GaSe in C2/m, no. 12, sheet, 1 monolayer; SOGGA; ionisation energy: 5.46 eV; vs observed: GaSe (P-6m2): ionisation energy = 5.4 eV (ultraviolet photoemission in ultrahigh vacuum)
InGaSe3 in P21/m, sheet, 4 layers; r2SCAN+D3(BJ); electron effective mass: 0.29 m_0
Sn3Ge13 in Cm, Si substituting for Sn (site 3 of 3), 1 in 6; r2SCAN+SOC (remark: doubtful: it includes the strain energy of another functional's geometry); substitution energy: -0.05 eV
CaWO4 in I41/a, Bi substituting for Ca, 12.5% Bi; DFT-r2SCAN; lattice parameter a: 5.254 Å; c-axis lattice parameter: 11.36 Å; average bond length at the dopant site (8 nearest neighbors): 2.451 Å; ΔV_atom/V_atom: 0.575 %
GaFeZr4 in P4/mcc, no. 124, neutral Ga self-interstitial, vs. pure elements, 24 atoms/cell; DFT-HSE06 (remark: doubtful: it includes the strain energy of another functional's geometry); formation enthalpy: 0.05 eV
ordered CsI1.5Br0.5 in Cm, no. 8; DFT-PBEsol; formation energy: -1.33 eV atom⁻¹
BiGdS3 in Cm, no. 8; DFT-r2SCAN; highest spin magnetic moment among all atomic sites: 6.758 Bohr magnetons
MnBr2 in P63mc, sheet, 3 layers; EV93; ionisation energy: 5.70 eV